Calculations on tetragonal Ca2La4Pd3Pt3 (I4/mmm) with PET-OMat-S (machine-learned potential) yield a polycrystalline shear wave velocity of 1.527 km s⁻¹ and a θD from elastic constants of 177.4 K.

With PBEsol, we obtain for HfZrMn4 (F-43m) a density of electronic states g(E) within roughly 0.2 eV on either side of the Fermi level of 1.074 states/eV per atom, a spin polarization ratio near the Fermi energy of 36.75 % and a max. atomic spin moment ms of 0.776 μB.

With PBEsol+DMFT, we obtain for trigonal CaScNi2As2 (P-3m1) (on the lattice of CaYNi2As2) a largest screened d-shell local moment in the paramagnetic phase of 0.079 μB, a max. instantaneous d moment of 0.950 μB and a quasiparticle mass renormalization of 1.287.

Calculations on trigonal SnGePb (P3m1) with PET-OMat-S (machine-learned potential) yield a mean atomic volume of 34.4 Å3/atom.

Calculations on SnSi5N8 (Pm) with HSE06 yield a computed band gap Eg of 4.52 eV.

With LDA, we obtain for hexagonal TeS (P6_3/mmc) a density of electronic states g(E) within roughly 0.2 eV on either side of the Fermi level of 0.607 states/eV per atom.

With HSE06, we obtain for hexagonal RbKHgP (P6_3mc) (on the lattice of RbKNaP) a density of electronic states g(E) within roughly 0.2 eV on either side of the Fermi level of 0.547 states/eV per atom.

Calculations on monoclinic AlInPSb (Cm) with r2SCAN+SOC yield a formation energy per atom of -0.37 eV/atom.

With evGW@r2SCAN, we obtain for stannite Cu2CdSiTe4 (+1.5% biaxial strain in the (001) plane) a computed band gap Eg of 1.02 eV.

Calculations on MgOsO4 (Pnc2) with MACE-MPA-0 (machine-learned potential) yield an isotropic shear modulus μ (Hill approximation) of 68.66 GPa, a VRH Young's modulus of 175.2 GPa, a Voigt-Reuss-Hill Poisson ratio ν_VRH of 0.276, a longitudinal sound velocity vl (polycrystalline) of 5.628 km s⁻¹, a polycrystalline shear wave velocity of 3.130 km s⁻¹ and a θD from elastic constants of 466.6 K.

In the lab, ZnS (sphalerite, F-43m) shows a band gap of 3.7 eV (0 K). Calculations on 10H-ZnS (P63mc) with PBEsol yield a computed band gap Eg of 2.10 eV.

With r2SCAN, we obtain for orthorhombic Rb2CdFCl3 (Immm) a mean electronic dielectric constant ε∞ of 2.574 and a n∞ (orientational average) of 1.604.

With PBEsol, we obtain for rhombohedral Pb3MgS4 (R-3m) (remark: without LO-TO splitting) a maximum zone-center phonon frequency (no LO-TO splitting) of 277 cm⁻¹.

Calculations on trigonal Pt3Au2 (P-3m1) with PBEsol yield a formation energy per atom of 0.05 eV/atom.

Calculations on trigonal CrCdGaF6 (P312) with r2SCAN (remark: doubtful: two programs disagree under PBEsol) yield a directionally averaged hole effective mass (harmonic mean) of 2.063 m_0.

With r2SCAN, we obtain for Ru2Pt3 (R-3m) (+0.8% biaxial strain in the (0001) plane) a lowest Γ-point phonon frequency excluding acoustic modes (imaginary reported as negative) of 50.38 cm⁻¹.

Calculations on tetragonal ZrTi4C5 (I4/m) (on the lattice of TaTi4C5) with HSE12s yield a density of electronic states g(E) within roughly 0.2 eV on either side of the Fermi level of 0.099 states/eV per atom.

Calculations on tetragonal BaMgAl3 (I-4m2) with HSE06 yield an elastic tensor component C33 of 91.51 GPa, an elastic tensor component C44 of 49.06 GPa, a Voigt-Reuss-Hill Poisson ratio ν_VRH of 0.186, a longitudinal sound velocity vl (polycrystalline) of 5.518 km s⁻¹, a polycrystalline shear wave velocity of 3.426 km s⁻¹ and a θD from elastic constants of 384.3 K.

Calculations on PtNi3 (R-3m) with PBEsol+SOC yield a density of electronic states g(E) within roughly 0.4 eV on either side of the Fermi level of 1.574 states/eV per atom, a max. atomic spin moment ms of 0.613 μB and a magnitude of the largest atomic orbital magnetic moment of 0.099 μB.

With HSE06, we obtain for rhombohedral CaHgI2 (R-3m) (+4.5% biaxial strain in the (11-20) plane, other dimensions held) a computed minimum direct band gap of 4.292 eV.

With r2SCAN, we obtain for trigonal TiAs2O6F2 (P-3) (remark: doubtful: it includes the strain energy of another functional's geometry) a formation energy per atom of -2.07 eV/atom.

With r2SCAN+D3(BJ), we obtain for HfZrTiSe4S2 (Cm) a mean atomic volume of 23.4 Å3/atom.

Calculations on TaMnIr2 (P4/mmm) with HSEsol (remark: doubtful: it relaxed to a cell whose proportions differ from the given one's by over 8%) yield a magnetization M of 0.99 μB/atom.

Calculations on monoclinic Ba2Nb2O7 (C2/m) with SCAN+rVV10 yield a computed minimum direct band gap of 4.693 eV.

As measured, ZnMoO4 (P2/c) has an optical gap of 3.17 eV (at an unstated temperature, by optical absorption, on a powder of microcrystals). Calculations on tetragonal zinc molybdate (I4_1/a) (at 4 GPa) with B1WC yield a computed minimum direct band gap of 3.048 eV.

With PET-OMAD-S (machine-learned potential), we obtain for B2Al3N3P2 (R3m) (remark: without LO-TO splitting) a maximum zone-center phonon frequency (no LO-TO splitting) of 880 cm⁻¹.

Calculations on hexagonal TiMoS2Se2 (P-6m2) with r2SCAN+rVV10 yield a lowest Γ-point phonon frequency excluding acoustic modes (imaginary reported as negative) of 28.42 cm⁻¹.

With PBEsol, we obtain for tetragonal BeCd3Se4 (I-42m) a directionally averaged hole effective mass (harmonic mean) of 0.232 m_0, an isotropic shear modulus μ (Hill approximation) of 21.13 GPa, a VRH Young's modulus of 56.51 GPa, an elastic tensor component C11 of 76.20 GPa and an elastic tensor component C12 of 49.00 GPa.

With PBEsol, we obtain for TiGaB (P-6m2) a density of electronic states g(E) within roughly 0.4 eV on either side of the Fermi level of 0.224 states/eV per atom and a frequency of the highest optical mode at Γ in the computed cell of 669.3 cm⁻¹.

With PBEsol, we obtain for CsLiMgS2 (C2/m) (remark: without LO-TO splitting) a maximum zone-center phonon frequency (no LO-TO splitting) of 418 cm⁻¹.

Calculations on orthorhombic RuAl3 (Cmcm) with r2SCAN yield an electron-phonon coupling parameter of 0.444 and a 300 K electron mean free path of 6.812 nm.

Calculations on tetragonal lithium thiogallate (I-42d) with MACE-MPA-0 (machine-learned potential) yield a bulk modulus K of 46 GPa.